Computed values

Task: estimate the LDA result for BaSrOsH6 (F-43m, no. 216).
Answer: polycrystalline longitudinal sound velocity 3.769 km/s, aggregate shear-wave velocity V_S 2.032 km/s and Debye temperature Θ_D from the average sound velocity 289.7 K

Q: What does r2SCAN give for LaO2 (I4/mmm)?
A: The cell volume per atom is 13.6 Å³ per atom.

Task: estimate the LDA result for PdAlSb (F-43m, no. 216).
Answer: mean density of states in a window of roughly ±0.2 eV centred on E_F 0.273 states/eV per atom and mean carrier speed at the Fermi energy 8.353 10⁵ m/s

Task: estimate the HSE06 result for MgZn2Se2Te (P3m1, no. 156).
Answer: calculated band gap 1.45 eV

Q: What does r2SCAN give for ordered K0.5Na0.5TlO (Cm, no. 8)?
A: The hole effective mass m_h* harmonically averaged over directions is 1.514 m_e.

Task: estimate the r2SCAN result for ordered Ag2ZrSe1.5S1.5 (Cm, no. 8) (remark: without LO-TO splitting).
Answer: maximum zone-center phonon frequency (no LO-TO splitting) 353 cm-1

Q: What does HSE06 give for Li4S3OH4 (Pm, no. 6) (remark: doubtful: the cell and its end members may not have kept one structure)?
A: The E_mix (ref. LiOH and LiSH, both Ama2) is 23.74 meV atom⁻¹.

Task: estimate the rSCAN result for Mg3CuAl3Si2 (P-62m).
Answer: mean density of states in a window of roughly ±0.2 eV centred on E_F 0.275 states/eV per atom

Task: estimate the MACE-MPA-0 (machine-learned potential) result for ordered PdGe0.5Si0.5 (Pmc2_1, no. 26).
Answer: frequency of the lowest Γ-point optical mode (negative values denote imaginary frequencies) 78.52 cm-1

Q: What does r2SCAN+SOC give for TiTa2C2 (Immm, no. 71)?
A: The mean density of states in a window of roughly ±0.4 eV centred on E_F is 0.431 states/eV per atom.

Q: What does LDA give for WSSe (P-3m1, no. 164)?
A: The cell volume per atom is 18.4 Å³ per atom.

Task: estimate the r2SCAN+D3(BJ)-ATM result for LiSbF6 (Fm-3m).
Answer: formation enthalpy -2.73 eV/atom

Q: What does r2SCAN give for Y3CuSe6 (P-1, no. 2)?
A: The mass density is 5.278 g cm⁻³, the ⟨d_NN⟩ is 2.624 Å, the unit-cell parameter a is 4.279 Å, the lattice parameter b is 6.969 Å, the c lattice constant is 8.762 Å and the average Se-site bond length (first coordination sphere) is 2.723 Å.

Task: estimate the PET-OMAD-S (machine-learned potential) result for Ca3BeN2O (P4/mmm).
Answer: elastic constant C44 26.46 GPa, Hill-averaged Poisson ratio 0.282, polycrystalline longitudinal sound velocity 7.360 km/s, aggregate shear-wave velocity V_S 4.056 km/s and Debye temperature Θ_D from the average sound velocity 558.8 K

Task: estimate the PBEsol result for ordered Cd0.75Zn0.25S0.25Te0.75 (P3m1, no. 156) (remark: without LO-TO splitting).
Answer: maximum zone-center phonon frequency (no LO-TO splitting) 270 cm-1

Q: What does r2SCAN+rVV10 give for FeC2N2S2 (P-1, no. 2) (remark: doubtful: the cell isn't fully relaxed)?
A: The calculated band gap is 0.39 eV.
Experimentally, FeC2N2S2 (C2/m) has a band gap of 3.2 eV (powder, diffuse reflectance).

Task: estimate the PBEsol result for Fe5Ge (C2/m, no. 12).
Answer: unit-cell parameter a 6.885 Å, lattice parameter b 3.975 Å, c lattice constant 4.878 Å, mass density 8.754 g cm⁻³, ⟨d_NN⟩ 2.412 Å and mean bond length at the Ge site for 8-fold coordination 2.445 Å

Task: estimate the HSE06 result for GaB2NAs2 (P3m1, no. 156) (under an applied pressure of 6 GPa).
Answer: cell volume per atom 12.5 Å³ per atom

Q: What does HLE17 give for FeV (Pm-3m, no. 221) ((001) biaxial strain, ε = -2%) (remark: doubtful)?
A: The mean density of states in a window of roughly ±0.2 eV centred on E_F is 1.083 states/eV per atom, the mean carrier speed at the Fermi energy is 3.967 10⁵ m/s and the maximum local spin moment is 2.465 μ_B.
Experimentally, unstrained FeV (Pm-3m) has an ordered moment of 0.91 μB (for Fe, ordered alloy, average Fe moment).

Task: estimate the HSE06 result for Ga4NAs3 (Pmm2, no. 25) (remark: without LO-TO splitting).
Answer: maximum zone-center phonon frequency (no LO-TO splitting) 555 cm-1

Q: What does WC give for MgCeSn (I4/mmm)?
A: The cell volume per atom is 26.4 Å³ per atom.

Task: estimate the vdW-DF3-opt1 result for zinc-blende indium nitride ((110) biaxial strain, ε = -1.5%).
Answer: cell volume per atom 15.3 Å³ per atom
When unstrained InN (P63mc) is measured, the volume is 15.39 Å³/atom (diffraction).

Q: What does r2SCAN give for Hf3InN (Cmcm, no. 63)?
A: The calculated band gap is 0.00 eV.

Task: estimate the rMS-RPBEl result for InAl2N3 (P-3m1) (+2% uniaxial strain along [1-100]).
Answer: cell volume per atom 10.0 Å³ per atom

Task: estimate the r2SCAN result for Pt3GeSi2 (C222, no. 21) (remark: doubtful).
Answer: Debye temperature Θ_D from the average sound velocity 118.7 K

Q: What does HSE06 give for CoNi5 (P-6m2, no. 187)?
A: The calculated band gap is 0.00 eV.

Q: What does DD-RSH-CAM give for RbAuS (Cmcm)?
A: The calculated minimum direct band gap is 4.090 eV.

Task: estimate the DSH result for LiMgGaO3 (Imm2, no. 44).
Answer: calculated minimum direct band gap 6.830 eV

Task: estimate the PBEsol result for TaW2Ru (C2/m, no. 12).
Answer: frequency of the lowest Γ-point optical mode (negative values denote imaginary frequencies) 65.66 cm-1, λ_ep 0.585 and 300 K electron mean free path 5.617 nm

Task: estimate the r2SCAN result for CuRh2 (P-3m1, no. 164) (lattice parameters set to IrRh2 values).
Answer: bulk resistivity × MFP, basal plane 5.624 10⁻¹⁶ Ω m² and out-of-plane (c-axis) ρλ product 7.257 10⁻¹⁶ Ω m²

Q: What does r2SCAN give for Fe3PbSb2 (P-6m2, no. 187)?
A: The mass density is 8.670 g cm⁻³, the ⟨d_NN⟩ is 2.689 Å, the unit-cell parameter a is 5.412 Å, the c lattice constant is 4.668 Å and the average of the 6 shortest interatomic distances from the Sb site is 2.741 Å.

Q: What does HSE06 give for Sn2GeSSe5 (P3m1)?
A: The calculated band gap is 0.58 eV.